Simulation summary

| Formula | Symmetry | System | Theory | Remark | Result | experimental value |
|---|---|---|---|---|---|---|
| AgBiZn | Cmcm, No. 63 | - | r²SCAN+rVV10 | - | V/N 22 Å³ per atom | - |
| vysotskite (palladium monosulfide) | - | +1.2% strain applied along the [100] axis | HSE06 | - | cell parameter along the c axis 6.594 angstrom; density 6.664 g/cm3; average nearest-neighbor distance 2.328 angstrom; shortest Pd nearest-neighbour distance 2.313 angstrom; distance from Pd to its farthest first-shell neighbor 2.358 angstrom; mean lateral strain ε_lat -0.395 % | unstrained PdS (P42/m): density = 6.6 g/cm³ (298 K); unstrained PdS (PdS type, P42/m): a = 6.44, c = 6.64 Å |
| Al3GaMg2O8 | R3m, No. 160 | biaxial ε∥ = +1.2%, (10-10) plane | DD-RSH-CAM | - | calculated E_gap 7.2 eV | - |
| C3S8 | P-1, No. 2 | - | HSE06+D3 | - | V/N 22 Å³ per atom | volume = 20.98 Å³/atom (diffraction) |
| KNa2P | R3m, No. 160 | - | r2SCAN | - | V/N 30 Å³ per atom | - |
| Mn3FeIr12 | Im-3m | - | PBEsol+DMFT | - | largest screened d-shell local moment in the paramagnetic phase 1.467 μ_B; largest instantaneous d-shell magnetic moment 2.504 μ_B; QP mass enhancement 1.942 | - |
| Mg2Pb3GeSn2S8 | C2/m | - | PET-MAD-S 1.6 (machine-learned potential) | - | lowest zone-center optical phonon frequency (negative if imaginary) -101.6 cm⁻¹ | - |
| In4Hf2SiO12 | P1 | - | r2SCAN | - | formation energy per atom -2.6 eV per atom | - |
| Nb5Ta4 | P-3m1, No. 164 | - | r2SCAN | - | V/N 18 Å³ per atom | - |
| Cl6CsHgIn | P312, No. 149 | - | PBEsol | - | V/N 34 Å³ per atom | - |
| Bi2GeTe4 | R-3m, No. 166 | -3.6% strain applied along the [11-20] axis | TASK | - | calculated E_gap 0.9 eV | unstrained Bi2GeTe4 (R-3m): band gap = 0.2 eV |
| Co3Fe2IrTi6 | I4mm, No. 107 | biaxial ε∥ = -1.5%, (110) plane | MACE-MPA-0 (machine-learned potential) | - | total energy per atom referenced to zero strain 3.713 meV atom⁻¹; mean in-plane stress σ∥ (positive = tensile) -2.880 GPa | - |
| orthorhombic indium(III) tungstate | - | biaxial ε∥ = +1.5%, (001) plane | DD-RSH-CAM | - | calculated lowest direct bandgap 8.579 eV | - |
| O10RhSi4 | P4/ncc, No. 130 | - | r²SCAN+D3(BJ) | - | total magnetic moment per atom 0.2 μ_B/atom | - |
| Ge4S2SeTe | R3m, No. 160 | R3m-ordered, unlike-pair fraction 10% | PBEsol | doubtful: it relaxed to a cell whose proportions differ from the given one's by over 8% | V/N 22 Å³ per atom | - |
| GaTa2W3 | Cmmm, No. 65 | - | PET-OMAD-S (machine-learned potential) | without LO-TO splitting | highest optical phonon frequency at Γ 209 cm⁻¹ | - |
| thortveitite-type manganese(II) pyrovanadate | - | - | GAM | - | largest on-site spin moment 4.514 μ_B | Mn2V2O7 (alpha, triclinic, P-1): ordered moment = 5.19 μB (single crystal, for Mn, 4 K, single-crystal neutron diffraction refinement) |
| As2LaNi | P4/nmm, No. 129 | - | rMS-RPBEl | - | V/N 20 Å³ per atom | - |
| CdHgZn2S4 | Pm | - | Stillinger-Weber (force field) | - | polycrystalline shear modulus in the Voigt-Reuss-Hill approximation 27.58 GPa; Young's modulus (Voigt–Reuss–Hill average) 73.40 GPa; Poisson's ratio νH in the Hill approximation 0.331; longitudinal wave velocity of the polycrystalline aggregate 4.521 km s⁻¹; speed of sound (shear waves, polycrystal) 2.275 km s⁻¹; ΘD (elastic) 269.9 K | - |
| In2Al4PSb5 | P3m1 | - | PET-MAD-S 1.6 (machine-learned potential) | - | bulk modulus K 52 GPa | - |
| CuSnOS | P4/nmm | - | PBEsol+DMFT | - | largest screened d-shell local moment in the paramagnetic phase 0.026 μ_B; largest instantaneous d-shell magnetic moment 0.460 μ_B; QP mass enhancement 1.011 | - |
| GeRu8 | I4/mmm, No. 139 | - | SevenNet-l3i5 (machine-learned potential) | - | elastic tensor component C44 82.73 GPa; Poisson's ratio νH in the Hill approximation 0.413; longitudinal wave velocity of the polycrystalline aggregate 5.594 km s⁻¹; speed of sound (shear waves, polycrystal) 2.154 km s⁻¹; ΘD (elastic) 300.9 K | - |
| cubic titanium trialuminide | - | biaxial ε∥ = -0.75%, (001) plane | r2SCAN | - | 589 nm reflectivity 48.64 %; real part of the complex refractive index at 589 nm 3.421; optical extinction coefficient at a wavelength of 589 nm 2.664; real part of the complex refractive index at 193 nm 1.184; optical extinction coefficient at a wavelength of 193 nm 3.365 | - |
| RuO3 | R-3c | - | PBEsol | - | V/N 11 Å³ per atom | - |
| AsGePSnZn | P1, No. 1 | biaxial ε∥ = +2%, (001) plane | HSE06 | - | calculated lowest direct bandgap 0.623 eV | - |
| CaCu6Ga2 | P4/mmm, No. 123 | - | rMS-RPBEl | doubtful: it includes the strain energy of another functional's geometry | formation energy per atom -0.1 eV per atom | - |
| Cd2CuC10N4O8H14Cl4 | P-1, No. 2 | - | PBEsol | doubtful: two programs disagree under PBEsol | calculated E_gap 0.9 eV | - |
| HfO6Pb2Sn | Fm-3m, No. 225 | - | rSCAN | - | calculated lowest direct bandgap 3.087 eV | - |
| Mn4HgS4Te | Cm | - | r2SCAN | - | largest on-site spin moment 4.473 μ_B | - |
| SnU | P4/mmm, No. 123 | - | optB86b-vdW | - | V/N 24 Å³ per atom | - |
| Co3MoW | Cc, No. 9 | - | EAM (force field) | - | polycrystalline shear modulus in the Voigt-Reuss-Hill approximation 96.76 GPa; Young's modulus (Voigt–Reuss–Hill average) 258.2 GPa; Poisson's ratio νH in the Hill approximation 0.334; longitudinal wave velocity of the polycrystalline aggregate 5.732 km s⁻¹; speed of sound (shear waves, polycrystal) 2.860 km s⁻¹; ΘD (elastic) 408.2 K | - |
| Nb3Ru5Ti2 | P4/mmm, No. 123 | - | r2SCAN | - | V/N 15 Å³ per atom | - |